Simulation summary

monoclinic Ba2LaNbS6 (C2/m) (+0.8% biaxial strain parallel to (001)) was studied in PBE, where its first-shell S bond distance (max.) equals 2.467 Å and its lattice strain perpendicular to the (001) planes equals -0.919 %.
tetragonal NbO2SSr (P4/mmm) was studied in PBE (remark: doubtful: it includes the strain energy of another functional's geometry), where its formation energy from the elements equals -2.3 eV per atom.
Within rev-vdW-DF2, monoclinic S7SeV2W2 (Pm) (same cell size and shape as W2Mo2S7Se) is found to have a near-Fermi-level density of states (DOS, window half-width ≈ 0.4 eV) of 0.457 states/eV per atom.
Within LDA, orthorhombic GaO4V (Cmmm) is found to have a directional harmonic mean hole mass ⟨1/mh*⟩⁻¹ of 1.714 m_e.
trigonal HfO6SnZr (P3m1) (at p = 10 GPa) was studied in PBEsol, where its directional harmonic mean hole mass ⟨1/mh*⟩⁻¹ equals 0.966 m_e.
Within rev-vdW-DF2, MnNiCl2I2 (Cm) (+0.8% uniaxial strain along [001]) is found to have a first-shell Mn bond distance (max.) of 2.529 Å and a strain averaged over the two transverse directions of -0.223 %.
Within PBE, Cu6InAuS4 (R-3) (remark: doubtful) is found to have a near-Fermi-level density of states (DOS, window half-width ≈ 0.4 eV) of 0.220 states/eV per atom.
Within PET-OMat-S (machine-learned potential), tetragonal Cs2GeI6Pb (P4/mmm) is found to have a formation energy from the elements of -1.0 eV per atom.
Within PBE, trigonal SSeTeZn3 (P3m1) (+1.5% biaxial strain parallel to (11-20)) is found to have a mean atomic volume of 25 Å3/atom.
GaAl7N8 (Cm) (at 5 GPa) was studied in PBEsol, where its first-shell Al bond distance (max.) equals 1.895 Å and its ΔV/V equals -2.352 %.
trigonal ordered Ga0.5Al0.5As (P3m1) (at p = 0.5 GPa) was studied in PBE, where its ΔV/V equals -0.768 %.
trigonal AlGa3In2Sb6 (P3m1) was studied in PET-OMAD-S+D3(BJ) (machine-learned potential), where its bulk modulus B equals 51 GPa.
Heusler Cu2InLu (at p = 10 GPa) was studied in PBE, where its lowest optical phonon frequency at Γ (imaginary shown as negative) equals 138.5 1/cm.
Within r2SCAN, cubic Mg3P4Y2 (P-43m) is found to have a directional harmonic mean hole mass ⟨1/mh*⟩⁻¹ of 0.593 m_e.
orthorhombic GeO8SiW2 (Cmm2) was studied in PBE (remark: doubtful: this method may have relaxed the cell to another structure than the given one), where its formation energy from the elements equals -1.9 eV per atom.
Ti3PtSi4 (Pm) was studied in PBE, where its near-Fermi-level density of states (DOS, window half-width ≈ 0.2 eV) equals 0.639 states/eV per atom.
cubic perovskite Cl3PbRb was studied in r2SCAN, where its mean atomic volume equals 36 Å3/atom.
monoclinic Pb4S2SeTe (Pm) (+0.75% biaxial strain parallel to (100)) was studied in PBE0@PBE, where its theoretical VBM–CBM gap equals 1.1 eV.
bütschliite C2CaK2O6 (-1.5% biaxial strain parallel to (0001)) was studied in LDA, where its mean atomic volume equals 13 Å3/atom. Experimentally, unstrained C2CaK2O6 (R-3m) has a volume of 13.83 Å³/atom (diffraction).
Within PBE, GeSi2N4 (Pm) (-2.4% biaxial strain in the (100) plane, other dimensions held) is found to have a theoretical minimum direct band gap of 3.871 eV.
Within PBE+D3(BJ), trigonal Mo3ReS4Se4 (P3m1) (+2% biaxial strain parallel to (0001)) (remark: doubtful) is found to have a near-Fermi-level density of states (DOS, window half-width ≈ 0.4 eV) of 0.298 states/eV per atom.
Within PET-OMat-S (machine-learned potential), hexagonal Ag2Co3Eu (P6/mmm) is found to have a formation energy from the elements of 0.2 eV per atom.
Within r2SCAN, rock-salt CaO (Fm-3m) is found to have a cell length a of 4.809 Å, a density of 3.349 g/cm³, an avg. NN distance rNN of 2.405 Å, a min. O–1NN distance of 2.405 Å and a first-shell O bond distance (max.) of 2.405 Å. In experiments on CaO (Fm-3m), a = 4.8 Å (sodium chloride structure, 298 K) and the density is 3.32 g/cm³ (293 K, approximate).
Within GLLB-SC, trigonal MoS2Se6W3 (P3m1) (-0.8% biaxial strain parallel to (0001)) is found to have a theoretical minimum direct band gap of 0.958 eV.